Simulation summary

orthorhombic W2MoSi6(001) slab [Fmmm], 13.6 Å thick layer | rev-vdW-DF2 | WF 4.6 eV
TiWSi4 [F222], (110) surface, 4.0 Å film | optB88-vdW | WF 4.3 eV
trigonal In2SeS [P3m1], atomically thin sheet, 2 layers thick | PBE+D3(BJ) | theoretical electronic band gap 1.2 eV
monoclinic Cd3Hg2Te5 [Cm], Bi on the Cd site (site 3 of 3), 1/9 substitution | SevenNet-l3i5 (machine-learned potential) | substitution energy 1.2 eV
Cs2Rb3KBr6 [Cmmm] | PBE+D3(BJ) | average volume per atom 36 Å³/atom
trigonal TiSiC2 [P3m1], neutral Si-on-C antisite defect (next to 3 Si and 1 Ti), periodic cell with 36 atoms | PBEsol | mean outward displacement of first-shell atoms from the defect site 0.317 Å | maximum host-atom displacement 0.628 Å
trigonal Ge2SbBiS5 [P3m1], atomically thin sheet, 1 monolayer | LDA (remark: doubtful) | IP 5.8 eV
monoclinic GeSi2N4(010) slab [P2_1/m], 6.0 Å thick layer | PBE | theoretical electronic band gap 1.5 eV
rhombohedral bismuth chromite [R32] | PBE | magnetic moment per atom 0.6 Bohr magnetons per atom; vs experiment: BiCrO3 (C2/c): saturation moment per atom 0.01 μB (in a saturating field, approximate weak net moment of antiferromagnet, below 120 K)
cadmium(II) selenide, (10-10) surface slab, thickness: approx. 11 Å | WC | IP 5.7 eV
sudburyite (palladium monoantimonide), Sn on the Sb site, 1/16 substitution | LDA (remark: doubtful) | substitution energy -0.2 eV
MgZnSe2 [R3m] | PBE+D3 | frequency of the lowest Γ-point optical mode (negative values denote imaginary frequencies) 56.44 cm⁻¹
KH [Fm-3m], (001) surface, 5.6 Å film | HSE06 (remark: doubtful: the cell, or its vacuum, may be too small for this result) | theoretical electronic band gap 3.8 eV
tetragonal lithium hexafluorotitanate [P4_2/mnm] | HSE06 | theoretical widest DOS gap near the Fermi level EF 6.787 eV | theoretical energy gap between occupied and unoccupied states 6.787 eV
trigonal BeMgO2(11-20) slab [P3m1], 6.1 Å thick layer | HSE06@PBE | theoretical min. direct gap 5.115 eV
trigonal gallium monophosphide [P3m1], Ru on the Ga site, 1/18 substitution | r2SCAN (remark: doubtful) | substitution energy 1.8 eV
AlB2-type yttrium diboride, Hf on the Y site, 1/8 substitution | LDA (remark: doubtful: it includes the strain energy of another functional's geometry) | substitution energy -1.1 eV
HgZn3Se4 [Cm] | r2SCAN | theoretical electronic band gap 1.0 eV
orthorhombic InGa2As3(110) slab [Cmc2_1], 4.0 Å thick layer | PBE (remark: doubtful: it includes the strain energy of another functional's geometry) | surface energy 0.4 J/m2
tetragonal WMoCuAl5 [P4/mmm], Ta on the Mo site, 1/4 substitution | PBE | substitution energy 0.1 eV
rhombohedral Hf3NbC4 [R-3m], P on the C site (next to 6 Hf), 1/16 substitution | r2SCAN | density of states within about 0.4 eV of the Fermi energy 0.207 states/eV per atom
ScBi3S2Se2Te2, atomically thin sheet | PBEsol (remark: doubtful) | E_vac − E_CBM 4.8 eV
monoclinic Sb4Se3Te3 [Cm], atomically thin sheet, 2 layers thick | HSE06@PBE | theoretical electronic band gap 0.6 eV; vs experiment: bulk Sb2Se1.5Te1.5 (alloy): optical gap 0.09 eV (optical properties)
vacancy-ordered double perovskite rubidium hexachlorostannate(IV) | PBEsol | average ε∞ 2.977 | n_avg (long-wavelength limit, mean over directions) 1.725 | ne − no 0.000; vs experiment: refractive index 1.665 (powder, at 589 nm, grain immersion in white light)
orthorhombic TaIrSi [Pnma] | PET-MAD-S 1.6 (machine-learned potential) | formation enthalpy -0.9 eV per atom
rhombohedral Ga2AsSb(11-20) slab [R3m], 6.3 Å thick layer | PBE | E_vac − E_CBM 4.7 eV
tetragonal magnesium silver antimonide [I-4m2], Se on the Sb site, +1.2% biaxial strain in the (001) plane, 1/8 doping | PBEsol | substitution energy 0.0 eV
Ru4GeSi3 [R3] | r2SCAN (remark: doubtful: it includes the strain energy of another functional's geometry) | formation enthalpy -0.5 eV per atom
hexagonal Pt6Ta2Si [P-6] | PET-OMAD-S (machine-learned potential) | bulk modulus B 236 GPa
LiNbO3-type lithium metatantalate(11-20) slab, 7.7 Å thick layer | PBEsol | E_vac − E_CBM 3.9 eV
tetragonal MgZnO2(110) slab [P4/mmm], 4.2 Å thick layer | PBE+D4 | E_vac − E_CBM 3.3 eV
trigonal TiVRuC [P-3m1], Ir on the Ru site, doped with 25% iridium | PBE | density of states within about 0.4 eV of the Fermi energy 0.720 states/eV per atom